First-principles data

Task: estimate the r2SCAN+rVV10 result for ordered Sn0.2Ge0.4Si0.4 in R3m.
Answer: V/N 23.7 A^3/atom

Q: What does LDA give for ordered Sc0.25In0.5Al0.25N in R-3m ((0001) in-plane biaxial strain of +1.2%)?
A: The V/N is 11.1 A^3/atom.

Task: estimate the r²SCAN result for InGa3As4 in R3m.
Answer: V/N 24.2 A^3/atom

Q: What does HSE06 give for AgAlF6In2 in Fm-3m?
A: The V/N is 15.8 A^3/atom.

Task: estimate the PBEsol result for A15 GeMo3 in Pm-3n.
Answer: V/N 14.7 A^3/atom

Q: What does optB86b-vdW give for HfZrMoAu in P4mm?
A: The V/N is 18.8 A^3/atom.

Q: What does vdW-DF give for GaInSSe2 in Cc ((010) in-plane biaxial strain of -0.5%)?
A: The V/N is 29.0 A^3/atom.

Task: estimate the r2SCAN+D3(BJ) result for ZrSe2 in R-3m.
Answer: V/N 26.2 A^3/atom

Task: estimate the GAM result for SrReGe in P4/nmm.
Answer: V/N 24.8 A^3/atom

Task: estimate the PET-OMAD-S (machine-learned potential) result for Sb2ScV2Zr in I4mm.
Answer: V/N 18.7 A^3/atom

Task: estimate the r2SCAN+rVV10 result for ordered Sn0.25Ge0.75S in Pm.
Answer: V/N 21.9 A^3/atom

Task: estimate the PET-MAD-S 1.6 (machine-learned potential) result for Hg2S5Sn2Zn in R3m.
Answer: V/N 27.5 A^3/atom

Q: What does PET-OMAD-S (machine-learned potential) give for GaB2As2Sb in I-4m2?
A: The V/N is 17.8 A^3/atom.

Q: What does HSE06 give for BaInPdSi2 in I4mm?
A: The V/N is 22.3 A^3/atom.

Task: estimate the PET-OMat-S (machine-learned potential) result for TiAg2 in I4/mmm.
Answer: V/N 17.2 A^3/atom

As measured, Na2O (Fm-3m) has a volume of 14.25 Å³/atom (diffraction).
Task: estimate the PET-OMAD-S (machine-learned potential) result for Na2O in P4_2/mnm.
Answer: V/N 16.6 A^3/atom

Q: What does vdW-DF3-opt2 give for In2Mn3Ti6Tl in Cmmm?
A: The V/N is 15.9 A^3/atom.

Task: estimate the r²SCAN result for ILiO6Ti2 in R3.
Answer: V/N 11.2 A^3/atom

Task: estimate the vdW-DF3-opt1 result for V3Ni2 in I4/mmm (-1% uniaxial strain along [001]).
Answer: V/N 11.7 A^3/atom

Experiment gives CZr (Fm-3m) a volume of 12.98 Å³/atom (298 K, diffraction).
Task: estimate the PBEsol result for rock-salt CZr in Fm-3m.
Answer: V/N 12.7 A^3/atom

Q: What does TM give for Al2InP3 in P6_322 ((10-10) in-plane biaxial strain of -1.2%)?
A: The V/N is 17.2 A^3/atom.

Task: estimate the vdW-DF3-opt1 result for AlGa2PdSr2 in P-6m2.
Answer: V/N 24.6 A^3/atom

Q: What does EAM (force field) give for Ta5W in Cmmm?
A: The V/N is 17.6 A^3/atom.

Q: What does r2SCAN+D3(BJ)-ATM give for CaMgO2 in Pmmn (+1.6% biaxial strain in the (001) plane)?
A: The V/N is 11.7 A^3/atom.